Crystal; Space group; Case; Theory; Remark; Result; lab value
wurtzite BeO; P6_3mc; -; SCAN; -; V/N 6.8 Å³ per atom; volume = 6.90 Å³/atom (diffraction)
C2NbW; Amm2; -; PBEsol; -; D(E) averaged from about 0.2 eV below to about 0.2 eV above E_F 0.607 states/eV per atom; -
La2SiZn; Amm2; -; PET-OMAD-S (machine-learned potential); -; K_0 57 GPa; -
Pb3S3SeSn; Cm; -; PBEsol; -; "G_VRH 31.35 GPa; E_Hill 79.65 GPa; largest normal-mode wavenumber at the simulation cell's Brillouin-zone center 213.9 1/cm; ν_H 0.270; longitudinal sound velocity v_l (polycrystalline) 3.676 km/s; polycrystalline transverse sound velocity 2.062 km/s"; -
ordered Al0.25In0.75Se; Pm-3m; lattice parameters set to AlIn3Te4 values; HSE06; without LO-TO splitting; highest-frequency Γ mode without LO–TO splitting 113 1/cm; -
Ga6InN4Sb3; Cm; -; PBEsol; -; minimum optical phonon frequency ω_min at the Γ point (imaginary modes negative) 34.59 1/cm; -
ordered Cd0.4Hg0.4Zn0.2S; I-4m2; -; PBEsol0; -; K_0 69 GPa; -
AlHfTi6; P-6m2; -; PBEsol; -; V/N 17.2 Å³ per atom; -
InTi3; I4/mmm; +2% [001] uniaxial strain; LDA (VWN); -; "D(E) averaged from about 0.2 eV below to about 0.2 eV above E_F 1.021 states/eV per atom; ⟨v_F⟩ 2.355 10⁵ m/s"; -
CsSnP; R3m; -; MACE-MPA-0 (machine-learned potential); -; V/N 33.5 Å³ per atom; -
GeHfN4Sn2; Cm; -; PET-MAD-S 1.6 (machine-learned potential); -; "G_VRH 52.03 GPa; E_Hill 132.8 GPa; ν_H 0.276; longitudinal sound velocity v_l (polycrystalline) 4.776 km/s; polycrystalline transverse sound velocity 2.656 km/s; Debye temperature Θ_D from the average sound velocity 354.5 K"; -
Al6CuGeLa2; P4mm; -; WC; -; V/N 19.8 Å³ per atom; -